DFT results

Crystal & Space group & System & Method & Result & lab value \\
\hline
RbK2LaCl6 & R3 & +4.5% uniaxial strain along [0001], other dimensions held & r²SCANh & calculated smallest valence-to-conduction band gap at the same k-point 6.668 eV & - \\
SrN$_6$ & Fddd, no. 70 & - & B3LYP+SOC & calculated smallest valence-to-conduction band gap at the same k-point 5.298 eV & - \\
K2Li2TiSe4 & C2/m & - & HSE12 & calculated smallest valence-to-conduction band gap at the same k-point 1.372 eV & - \\
ordered Cd$_{0.2}$Hg$_{0.8}$Se & I-4m2, no. 119 & - & PBE0+SOC & calculated smallest valence-to-conduction band gap at the same k-point 0.496 eV & - \\
ScAlN2 & R-3m & -0.8% uniaxial strain along [11-20] & HSE06 & calculated smallest valence-to-conduction band gap at the same k-point 3.849 eV & - \\
MgTe (magnesium telluride) & P4$_2$/mnm, no. 136 & at 1 GPa & GW (G₀W₀@r²SCAN) & calculated smallest valence-to-conduction band gap at the same k-point 4.154 eV & MgTe (F-43m) at ambient pressure: band gap 3.6 eV \\
InGa$_5$P$_6$ & Pmm2, no. 25 & - & LDA & calculated smallest valence-to-conduction band gap at the same k-point 1.381 eV & - \\
LiZrNO & Pmmn & - & r²SCAN & calculated smallest valence-to-conduction band gap at the same k-point 2.131 eV & - \\
SnCdSe$_2$ & P6$_3$mc, no. 186 & - & optB88-vdW & calculated smallest valence-to-conduction band gap at the same k-point 0.571 eV & - \\
ScInSb$_2$S$_6$ & R3m, no. 160 & +1.5% biaxial strain in the (0001) plane & HSE06 & calculated smallest valence-to-conduction band gap at the same k-point 1.192 eV & - \\
CsK4H5 & C2/m & - & HSE06 & calculated smallest valence-to-conduction band gap at the same k-point 3.994 eV & - \\
NaBeAs & P6$_3$/mmc, no. 194 & - & M06-2X & calculated smallest valence-to-conduction band gap at the same k-point 4.353 eV & - \\
SrLaPSe & R3m & +1.6% biaxial strain in the (0001) plane, other dimensions held & revM06 & calculated smallest valence-to-conduction band gap at the same k-point 3.364 eV & - \\
LiO (dilithium peroxide) & P-6m2, no. 187 & +3% shear strain between [0001] and [11-20] & HSE06 & calculated smallest valence-to-conduction band gap at the same k-point 4.662 eV; E$_{strain}$ 0.240 meV atom⁻¹; stress in shear 0.280 GPa & unstrained LiO (P63/mmc): optical gap 3.0 eV (powder, 295 K, UV/Vis diffuse reflectance) \\
RbBeAs & P-6m2, no. 187 & - & HSE06 & calculated smallest valence-to-conduction band gap at the same k-point 1.528 eV; hole effective mass (harmonic mean over directions) 0.368 m₀; Hill-averaged shear modulus G$_H$ 30.38 GPa; polycrystalline Young's modulus (Hill) 72.89 GPa; elastic stiffness c11 113.7 GPa; elastic stiffness c12 25.31 GPa & - \\
InGa7Se6S2 & P3m1 & at 0.5 GPa & DD-r²SCANH & calculated smallest valence-to-conduction band gap at the same k-point 2.103 eV & - \\